First-principles data

Compound	Symmetry	System	lab value	Method	Remark	Result
Cd2Hg2SeTe3	Pm	-	-	SevenNet-0 (machine-learned potential)	-	polycrystalline shear modulus in the Voigt-Reuss-Hill approximation 9.56 GPa; Hill-averaged Young's modulus 26.34 GPa
scandium orthoniobate	#65	-	-	MACE-MPA-0 (machine-learned potential)	-	bulk elastic modulus 173 GPa
cubic perovskite SrNbO3	-	+0.5% biaxial strain in the (001) plane	unstrained SrNbO3 (Pnma): volume 13.07 Å³/atom (diffraction)	DFT (PBE)	-	average volume per atom 13 A^3/atom
InB2N2P	#8	-	-	rVV10	-	average volume per atom 15 A^3/atom
δ-TaN	Fm-3m	-	-	DFT (PBE)	-	second-order elastic constant C44 55.97 GPa; polycrystalline Poisson's ratio ν (Hill average) 0.345; aggregate compressional wave velocity V_P 5.685 km/s; isotropic aggregate V_S 2.763 km/s; elastic-constant Debye temperature T_D 418.1 K
Na2In3Sn2Pb	Pmmm	-	-	DFT (PBEsol)	-	N(E_F) 0.506 states/eV per atom
K2Na3Br5	#139	-	-	hybrid DFT (HSE06)	-	theoretical band gap 5.3 eV
zincblende indium monoarsenide	-	-4.5% biaxial strain in the (001) plane, other dimensions held	-	DFT (PBEsol)	-	⟨d_NN⟩ 2.559 Å; minimum distance from As to its nearest neighbors 2.559 Å; d_max from As to its first coordination shell 2.559 Å
CuMnO2	#2	on the lattice of NaMnO2	-	DFT (PBEsol)	-	DOS within ~0.4 eV of E_F 0.298 states/eV per atom
HfZr3O8	#38	-3% uniaxial strain along [001]	-	DFT (PBE)	-	theoretical band gap 3.8 eV
dinickel orthosilicate spinel	-	-	-	DFT (r2SCAN)	-	total magnetic moment per atom 0.6 μB/atom
CuCdAsBr	-	2D sheet	-	DFT (PBE)	-	workfunction 4.9 eV
SiSn	#160	-	-	AM05	-	average volume per atom 27 A^3/atom
Rb4K2Ni2O5	P42/mnm	-	-	PBE+U	-	a-axis lattice constant 6.799 Å; c-axis lattice parameter 12.30 Å
InAl3Sb4	Pmm2	-2.25% biaxial strain in the (100) plane, other dimensions held	-	DFT (PBE)	doubtful	static k value 15
Hf3NbSe8	C2/m	-	-	DFT-LDA	-	density ρ 7.673 g/cm^3; ⟨d_NN⟩ 2.567 Å; a-axis lattice constant 13.09 Å; cell length b 7.216 Å; c-axis lattice parameter 5.775 Å; β angle of the conventional unit cell 90.22 degrees